Simulation summary

At the DFT (PBEsol) level, Ag3Cd (P63/mmc) (-0.75% uniaxial strain along [0001]) shows an atomic volume of 17.3 Å^3/atom.

According to GW (G0W0@PBE), InBN2 (R3m) (at 10 GPa) has a computed lowest direct bandgap of 1.692 eV.

At the DFT (PBEsol) level, indium gallium antimonide (InGa2Sb3) (I-4m2) shows a density ρ of 5.619 g/cm3, an average nearest-neighbour interatomic distance of 2.685 Å, an a-axis lattice constant of 4.419 Å, a lattice constant c of 18.75 Å and an average nearest-neighbor distance at the 4-coordinate Sb site of 2.708 Å.

According to HSEsol, a sheet of GeSc2Se2Te2 has a computed lowest direct bandgap of 1.062 eV.

According to DFT (PBE), MgZnSi2N4 (Pc) has a harmonic mean of the directional hole effective masses of 1.148 m_0.

According to PET-MAD-S 1.6 (machine-learned potential), ordered NiSi0.75Ge0.25 (Pm) (+1% uniaxial strain along [100]) has an atomic volume of 12.3 Å^3/atom.

According to PET-OMat-S (machine-learned potential), MnCuTe2 (P-3m1) has a Hill shear modulus of 11.91 GPa, a VRH Young's modulus of 33.40 GPa, an elastic stiffness c11 of 79.43 GPa, an elastic stiffness c12 of 49.73 GPa, an elastic stiffness c13 of 46.90 GPa and an elastic stiffness c33 of 68.70 GPa.

At the revPBE level, intermetallic TiTaNb2Rh4 (Amm2) shows a density of electronic states g(E) within roughly 0.2 eV on either side of the Fermi level of 0.475 states/eV per atom.

According to DFT (PBE), sodium manganese indium telluride (NaMn2InTe4) (I-42m) (+1.5% uniaxial strain along [110]) has an atomic volume of 34.8 Å^3/atom.

At the MACE-MPA-0 (machine-learned potential) level, barium hafnium titanium oxide (Ba3HfTi2O9) (Cmm2) shows a lowest zone-centre optic mode frequency (negative when imaginary) of 54.43 cm^-1.

According to EAM (force field), intermetallic CoPtCu (P3m1) has an atomic volume of 12.4 Å^3/atom.

At the MACE-MPA-0 (machine-learned potential) level, ordered AlP0.25As0.75 (R3m) shows a lowest zone-centre optic mode frequency (negative when imaginary) of 63.44 cm^-1.

According to DFT (PBE), Pb2GaSbO6 (P4/mmm) (+2% biaxial strain in the (100) plane, other dimensions held) has a computed band gap Eg of 0.15 eV.

At the DFT (PBEsol) level, iron(III) niobate (Cmmm) (spins alternating (010) planes) shows a computed band gap Eg of 0.00 eV. Experiment gives FeNbO4 (phase not stated) an optical gap of 2.05 eV (indirect, photoelectrolysis quantum efficiency).

According to PBE+D3(BJ), Mo2VReS8 (Pmm2) (+2.4% biaxial strain in the (010) plane) has a density of electronic states g(E) within roughly 0.4 eV on either side of the Fermi level of 0.397 states/eV per atom, a strain energy of 12.83 meV atom⁻¹ and a mean in-plane stress (negative in compression) of 5.207 GPa.

According to MACE-MPA-0 (machine-learned potential), ZrTiSiGe (Pm) has a Hill shear modulus of 84.82 GPa and a VRH Young's modulus of 213.3 GPa.

According to HSEsol, barium strontium titanium oxide (Ba2SrTi3O9) (Pm) has a computed band gap Eg of 3.49 eV.

According to PET-OMat-S (machine-learned potential), cementite (Fe3C) (Pnma) has an E_f of 0.02 eV/atom. Measurements on it find a formation enthalpy of 25.1 kJ/mol (298 K).

At the DFT (PBE) level, IGZO (R3m) (+2% biaxial strain in the (0001) plane, other dimensions held) shows a computed lowest direct bandgap of 1.232 eV. In the lab, unstrained InGaZnO4 (R-3m) shows a band gap of 3.27 eV (powder, optical gap).

At the rev-vdW-DF2 level, WMo3Se2Te6 (P-6m2) shows an a-axis lattice constant of 3.476 Å, a lattice constant c of 27.63 Å, a density ρ of 8.012 g/cm3, an average nearest-neighbour interatomic distance of 2.674 Å, a minimum first-shell distance around Se of 2.571 Å and a longest Se bond length in the first coordination shell of 2.571 Å.

At the AM05 level, Cd2ZnS3 (I-4m2) (+1.5% biaxial strain in the (001) plane) shows a strain energy of 2.012 meV atom⁻¹ and a mean in-plane stress (negative in compression) of 0.887 GPa.

According to DFT-LDA, lead zirconium ruthenium oxide (Pb2ZrRuO6) (P4/mmm) has an atomic volume of 12.8 Å^3/atom.

At the DFT-LDA level, LiBSe2 (P3m1) (+1.5% biaxial strain in the (0001) plane) (remark: without LO-TO splitting) shows a top zone-centre optical mode of 781 cm^-1.

According to SevenNet-0 (machine-learned potential), MgLa2O4 (I4/mmm) (+0.8% uniaxial strain along [110]) has an atomic volume of 13.9 Å^3/atom.